When the Pd-Pt-Au-Ag compound Pd$_{2}$Pt$_{7}$AuAg in Cm (+1% biaxial strain in the (010) plane, other dimensions held) is calculated with WC, the DOS within ~0.4 eV of E$_{F}$ is 1.346 states/eV per atom.
We ran LDA on the barium bismuth sulfide Ba$_{3}$Bi$_{2}$S$_{7}$ in I4/mmm (remark: doubtful: it includes the strain energy of another functional's geometry) and found that its E$_{f}$ is -1.28 eV atom⁻¹.
We ran LDA on the Ti-Cd-Ag compound Ti$_{4}$CdAg in Pmmn and found that its calculated bandgap is 0.00 eV.
We ran r²SCAN+rVV10 on the iron indium gallium boride Fe$_{6}$InGaB in P$\bar{6}$ (spins ferromagnetic) and found that its E$_{f}$ is -0.03 eV atom⁻¹.
We ran r2SCAN on uranium disilicide in P6/mmm and found that its calculated bandgap is 0.00 eV.
We ran PBEsol on the Fe-Pt-Pd-Ni compound Fe$_{2}$PtPdNi$_{4}$ in Pmm2 and found that its magnetic moment per atom is 1.17 Bohr magnetons per atom.
When Bi$_{2}$Si$_{3}$O$_{9}$ in P6$_{3}$/m (+2.4% uniaxial strain along [1-100], other dimensions held) is calculated with PBEsol, the directional harmonic mean hole mass ⟨1/m$_{h}$*⟩⁻¹ is 2.205 m_e, the strain energy E$_{s}$ is 2.711 meV per atom and the axial stress under uniaxial loading (tensile positive) is 2.951 GPa.
We ran MACE-MPA-0 (machine-learned potential) on the palladium nickel germanide Pd$_{5}$NiGe$_{4}$ in Pm (-1.5% uniaxial strain along [100]) and found that its strain energy E$_{s}$ is 0.262 meV per atom and its axial stress under uniaxial loading (tensile positive) is -0.328 GPa.
When Pd2GeS6 in C2/m is calculated with TM (remark: doubtful: it includes the strain energy of another functional's geometry), the E$_{f}$ is -0.32 eV atom⁻¹.
When the strontium calcium titanium oxide SrCaTi$_{4}$O$_{10}$ in P1 (-3% biaxial strain in the (100) plane, other dimensions held) is calculated with PET-MAD-S 1.6 (machine-learned potential), the strain energy E$_{s}$ is 18.73 meV per atom and the mean in-plane stress (negative in compression) is -8.304 GPa.
We ran HSE06 on Sr$_{2}$FeO$_{3}$H in Immm (remark: doubtful) and found that its calculated bandgap is 0.82 eV.
We ran HSE06 on the Co-Ag-Sn compound Co$_{2}$AgSn$_{4}$ in R$\bar{3}$m and found that its volume is 19.4 Å³/atom.
We ran MVS on KRhSe2 in R-3m (+1% uniaxial strain along [0001]) and found that its calculated bandgap is 1.10 eV.
Measurements on unstrained Ga2SeTe2 (defect zincblende, vacancies without long-range order, F-43m) find a band gap of 1.27 eV (optical transmission and reflectance). We ran GLLB-SC on Ga$_{2}$SeTe$_{2}$ in Imm2 (+2.25% uniaxial strain along [100], other dimensions held) and found that its calculated minimum direct band gap is 2.014 eV.
When the cobalt platinum palladium silicide CoPt$_{2}$PdSi$_{4}$ in Pm is calculated with SevenNet-l3i5 (machine-learned potential), the incompressibility is 160 GPa.
When the Sc-Cu-Zn-Al compound ScCuZnAl in F$\bar{4}$3m is calculated with HSE12, the lowest zone-center optical phonon frequency (negative if imaginary) is 131.7 cm^-1.